Computed values

Crystal, Space group, Case, Functional, Remark, Result, expt.
RbCu₄S₄, "P3̄m1, no. 164", -, DFT (PBE), -, magnetic moment 0.00 μB/atom, -
TlCuS, "P4/nmm, no. 129", -, r2SCAN+rVV10, -, formation energy -0.34 eV atom⁻¹, "formation enthalpy -88.31 kJ/mol (298 K, EMF of cells with a Cu+ solid electrolyte)"
Rb₄PbO₄, "P1̄, no. 2", -, DFT (r2SCAN), -, magnetic moment 0.00 μB/atom, -
LiBiO₂(0001) slab, "P3̄m1, no. 164", -, r2SCAN+rVV10, -, IE (semilocal DFT) 6.32 eV; depth of the conduction band minimum below the vacuum level in semilocal DFT 4.79 eV, -
AcMg₃, "Fm3̄m, no. 225", -, DFT (PBE), -, magnetic moment 0.00 μB/atom, -
"lithium-doped CuInSe₂ with a dopant concentration of 10^15.7 cm⁻³, grown at 450 °C with anion and copper shares of 0.8 and 0.5 respectively", -, -, VASP (PBEsol with hybrid band edges), -, log₁₀ of the hole density in cm⁻³ 16.14; acceptor binding energy 0.0386 eV; log10 of the compensating charge concentration in cm⁻³ 19.39; supersaturation of the dopant -0.865 eV, -
KMnO3, P4mm, -, r2SCAN+U, -, calculated band gap 0.00 eV, -
LuPt₂Si₂, "I4/mmm, no. 139", -, DFT (r2SCAN), -, D_calc 12.33 g/cm3; formation energy with respect to competing phases 58 meV per atom; cohesive energy per atom 6.01 eV atom⁻¹; DOS at EF 0.53 per eV per atom, -
SrBi2O6, P-31m, -, hybrid DFT (HSE06), -, calculated Eg (direct) 2.95 eV, -
"GaSb, doped with 10^20.2 cm⁻³ Zn, grown at 700 °C with anion share 0.6 and 10^−3 bar of hydrogen, annealed at 350 °C", -, -, VASP (PBEsol with hybrid band edges), -, log₁₀ of the hole density in cm⁻³ 20.20; log10 of the compensating charge concentration in cm⁻³ 17.43; supersaturation of the dopant -0.103 eV, -
NdCuSi, I41md, -, DFT (PBEsol), 4f moments left out, magnetic moment 0.00 μB/atom, -
calcium–phosphorus complex in 8 nm thick Al₂Ga₁₈In₁₆N₃₆, -, -, drift-diffusion with HSE06 capture coefficients and radiative matrix elements, -, log₁₀ of the internal quantum efficiency ηi at J = 10 A/cm² 1.71 %, -
"germanium–silicon with 46% silicon content, grown at 750 °C and doped with gallium to 10^19.6 atoms/cm³", -, -, VASP (PBEsol), an upper limit, log10 of the compensating charge concentration in cm⁻³ 12, -
RhPt₂Zn, "P2/m, no. 10", -, DFT (r2SCAN), the magnetic order is undecided, magnetic moment 0.10 μB/atom, -
Zr₅Sn₁₃O₃₆, "P1̄, no. 2", -, hybrid DFT (HSE06), -, calculated band gap 4.23 eV, -
Ir₂BeB₂, "P6₃/mmc, no. 194", -, DFT (r2SCAN), -, formation energy -0.28 eV atom⁻¹, -
LaTc₂B₂, "Fddd, no. 70", -, DFT (r2SCAN), -, cell volume per atom 15.7 Å3/atom, -
BaSb2O6, P-31m, -, evGW0, -, calculated band gap 5.75 eV, -
LuAu4, I4/m, (121) surface, r2SCAN+rVV10, -, γ_surf 1.44 J/m², -
RbBaPt4, F-43m, (311) surface, r2SCAN+rVV10, -, γ_surf 1.24 J/m², -
"Si: silicon with 2 B and 1 N added, and 2 Si removed, in charge state −1, structure 1554ee", -, -, our DFT code (PBEsol), -, energy relative to the starting structure -2.05 eV, -
1H-CaAlSi, "P6̄m2, no. 187", -, DFT (PBE), -, cell volume per atom 22.4 Å3/atom, -
"Ge, doped with 10^19.8 cm⁻³ Al, grown at 900 °C", -, -, VASP (PBEsol with hybrid band edges), "in holes, at the solubility limit", log10 of the doping limit per cubic centimeter 20.46, -
Ti electrode on InP(110) with a spacer of MgS 1 planes thick, -, -, our DFT code (PBE), -, electron Schottky barrier 0.511 eV; midgap state density (log10) 14.14 per eV and cm²; W_sep 1.45 J/m²; slope parameter S 0.46, -